With DFT-PBE, we obtain for Li12Cl9IBr2 in C2/m an average volume per atom of 19 Å³/atom.
Calculations on a neutral oxygen interstitial in alpha-MgCl2 (biaxially strained by +2% in the (0001) plane, supercell of 36 atoms, chlorine-rich) with DFT (LDA) (remark: doubtful: it includes the strain energy of another functional's geometry) yield a defect formation enthalpy ΔH_f of 0.1 eV.
With DFT (LDA), we obtain for GaBi in P4/nmm a DOS within ~0.4 eV of E_F of 0.326 states/eV per atom.
Calculations on the (010) RbAlO2 surface in Pna2_1 (t_film = 8.0 Å) with HSE06@PBE yield an ionization potential of 5.9 eV.
With DFT-PBEsol, we obtain for an isolated sheet of PdTaNbS6 in Cm (2-layer-thick film) a DOS within ~0.2 eV of E_F of 0.164 states/eV per atom.
Calculations on rhombohedral Sb in R-3m (under -2% of biaxial strain in the (0001) plane) with DFT-PBEsol yield a DOS within ~0.4 eV of E_F of 0.286 states/eV per atom.
Calculations on KPbP in Imma with DFT-r2SCAN yield a mean nearest-neighbour (NN) distance of phosphorus for a coordination number of 6 of 3.115 Å.
With DFT (LDA), we obtain for the (010) K2Au2GeSe4 surface in Fddd (t_film = 14.0 Å) an ionization potential of 5.3 eV.
With DFT-PBEsol, we obtain for the (110) chalcopyrite CuAlS2 surface (t_film = 3.8 Å) (remark: doubtful: it includes the strain energy of another functional's geometry) a surface energy per unit area of 0.5 J/m2.
With DFT-PBE, we obtain for a neutral S vacancy (site 3 of 6) in HgZn7S6Te2 in P3m1 (48-atom cell, from the pure elements) (remark: doubtful: it includes the strain energy of another functional's geometry) a defect formation enthalpy ΔH_f of 0.7 eV.
With HSE06@PBE, we obtain for the (001) monoclinic GaAlO3 surface (t_film = 5.5 Å) a computed minimum direct band gap of 4.114 eV. Experimentally, GaAlO3 (alloy, R-3c) has a band gap of 6.45 eV (film, XPS energy-loss onset).
With DFT-PBEsol, we obtain for the (100) In5P3Sb2 surface in I-4m2 (t_film = 4.3 Å) a computed minimum direct band gap of 0.988 eV.